{"compound": "RuPdSi2", "space_group": "P4/mmm", "method": "PBE", "enthalpy of formation [eV atom⁻¹]": -0.39}
{"compound": "RbScS2", "space_group": "R-3m", "measured": "volume 23.98 Å³/atom (293 K, diffraction)", "method": "WC", "average volume per atom [A^3/atom]": 23.5}
{"compound": "RbBr", "space_group": "Fm-3m", "system": "on the lattice of RbI", "measured": "unstrained RbBr (rocksalt, Fm-3m): bulk modulus 13 GPa (293 K)", "method": "PBE", "compression modulus [GPa]": 4}
{"compound": "CrB-type CaSi", "space_group": "Cmcm", "method": "RPBE", "calculated electronic band gap [eV]": 0.00}
{"compound": "pyrite-type OsS2", "space_group": "Pa-3", "method": "PBEsol", "Hill shear modulus [GPa]": 148.5, "E_VRH [GPa]": 364.2, "elastic modulus C11 [GPa]": 499.1, "elastic modulus C12 [GPa]": 82.71, "elastic modulus C44 [GPa]": 118.2, "Voigt-Reuss-Hill Poisson ratio ν_VRH": 0.226}
{"compound": "NbWCo6", "space_group": "P-6m2", "method": "PBE", "electronic density of states near the Fermi level (within about 0.2 eV) [states/eV per atom]": 1.026}
{"compound": "cristobalite-like BPO4", "system": "at 4 GPa", "method": "PBEsol", "elastic modulus C33 [GPa]": 182.1, "elastic modulus C44 [GPa]": 72.80, "Voigt-Reuss-Hill Poisson ratio ν_VRH": 0.160, "polycrystalline longitudinal sound velocity [km/s]": 7.271, "polycrystalline transverse sound velocity [km/s]": 4.627, "elastic Debye temperature θD [K]": 704.0}
{"compound": "wurtzite MgO", "space_group": "P63mc", "measured": "MgO (Fm-3m): Poisson's ratio 0.18 (295 K, Voigt-Reuss-Hill average of measured elastic constants); MgO (periclase, Fm-3m): longitudinal speed of sound 9.692 km/s (single crystal, 298 K, isotropic average from single-crystal data), transverse speed of sound 5.964 km/s (polycrystal, 307.6 K)", "method": "PBEsol", "elastic modulus C13 [GPa]": 100.1, "elastic modulus C33 [GPa]": 105.4, "elastic modulus C44 [GPa]": 61.56, "Voigt-Reuss-Hill Poisson ratio ν_VRH": 0.339, "polycrystalline longitudinal sound velocity [km/s]": 7.722, "polycrystalline transverse sound velocity [km/s]": 3.811}
{"compound": "InAlPAs", "space_group": "Pmm2", "system": "-1% biaxial strain in the (001) plane", "method": "HSE06@PBE", "calculated electronic band gap [eV]": 1.69}
{"compound": "rock-salt LiI", "measured": "band gap 6.4 eV", "method": "PBE+D3(BJ)", "calculated lowest direct bandgap [eV]": 4.382}
{"compound": "Nb3Sb", "space_group": "Pm-3n", "measured": "volume 18.24 Å³/atom (diffraction)", "method": "PBEsol", "average volume per atom [A^3/atom]": 18.0}
{"compound": "MoW7", "space_group": "Im-3m", "method": "rVV10", "average volume per atom [A^3/atom]": 16.3}
{"compound": "rhombohedral Ni3S2", "measured": "volume 13.50 Å³/atom (diffraction)", "method": "PBE", "average volume per atom [A^3/atom]": 13.5}
{"compound": "LaNbSe4", "space_group": "C2/c", "method": "HSEsol", "calculated electronic band gap [eV]": 0.48}
{"compound": "rock-salt LaS", "space_group": "Fm-3m", "system": "-1% biaxial strain in the (001) plane", "method": "WC", "electronic density of states near the Fermi level (within about 0.2 eV) [states/eV per atom]": 0.546, "average Fermi velocity [10⁵ m/s]": 7.174}
{"compound": "SrGaSiH", "space_group": "P3m1", "method": "PBEsol", "calculated lowest direct bandgap [eV]": 1.132}